Computed values

* C5LiO2Ti6 [R3m, No. 160]: r2SCAN incompressibility 210 GPa
* alpha-Cs2CdI4 [P21/m]: r²SCAN+rVV10 incompressibility 10 GPa
* lithium calcium selenide Li2CaSe2 [P-3m1, No. 164]: r²SCAN+rVV10 incompressibility 44 GPa
* CuBe2O2F [R-3m]: r²SCAN+U incompressibility 170 GPa
* zirconium(III) nitride [P-3m1, No. 164]: PBEsol incompressibility 266 GPa; vs experimental value: ZrN (Fm-3m): bulk modulus 216 GPa (single crystal, from measured single-crystal elastic constants)
* cadmium zinc selenide CdZn3Se4 [P63mc, No. 186]: r²SCAN+rVV10 incompressibility 63 GPa
* calcium magnesium phosphide CaMg2P2 [P-3m1, No. 164]: r2SCAN incompressibility 61 GPa
* ZnB2S4 [I-4]: r²SCAN+rVV10 incompressibility 91 GPa
* K2NiF4-type dibarium stannate: r2SCAN incompressibility 110 GPa
* hafnium zirconate [I-4m2, No. 119]: r2SCAN incompressibility 190 GPa
* tantalum monoboride [Cmcm, No. 63]: r2SCAN incompressibility 301 GPa; vs experimental value: bulk modulus 302 GPa (compression measurement)
* sodium indium phosphide NaInP2 [P-421m, No. 113]: r²SCAN+rVV10 incompressibility 40 GPa
* caesium magnesium bromide [Pm-3m, No. 221]: r2SCAN incompressibility 29 GPa
* WIrPt intermetallic [Imm2, No. 44]: r2SCAN incompressibility 333 GPa
* rhodium iridium selenide RhIrSe3 [R3c, No. 161]: r²SCAN+rVV10 incompressibility 144 GPa
* iron ruthenium silicide FeRu3Si4 [R3, No. 146]: r2SCAN incompressibility 217 GPa
* lanthanum iridium oxide La3IrO [Pnma, No. 62]: r2SCAN incompressibility 76 GPa
* rhenium boride ReB [P-6m2, No. 187]: PBEsol incompressibility 368 GPa
* Ca4SbBr5 [P2/m]: r²SCAN+rVV10 incompressibility 19 GPa
* SrSn2 intermetallic [P-3m1, No. 164]: r2SCAN incompressibility 39 GPa
* Cu3HfTa3O11 [Cc]: r²SCAN+U incompressibility 203 GPa
* yttrium iridium germanide Y4Ir7Ge6 [Im-3m, No. 229]: r2SCAN incompressibility 171 GPa
* AlCaNiO6Pr [R3, No. 146]: r2SCAN incompressibility 198 GPa
* NaCl-type GeTh: r2SCAN incompressibility 91 GPa
* calcium cobalt oxide CaCo5O10 [Cc, No. 9]: r²SCAN+U incompressibility 70 GPa
* LaN2O4SrTaZr [P21, No. 4]: r2SCAN incompressibility 179 GPa
* BaSn intermetallic [Cmcm, No. 63]: r2SCAN incompressibility 31 GPa
* B2 MnNi: r2SCAN incompressibility 151 GPa
* Ta2V4O9 [P-1]: r²SCAN+U incompressibility 147 GPa
* HoLiMgN4W [P21/c, No. 14]: r2SCAN incompressibility 88 GPa
* calcium tantalum niobium oxide CaTaNbO4 [Pma2, No. 28]: r2SCAN incompressibility 171 GPa
* PaSi3 [Pm-3m]: PBEsol incompressibility 134 GPa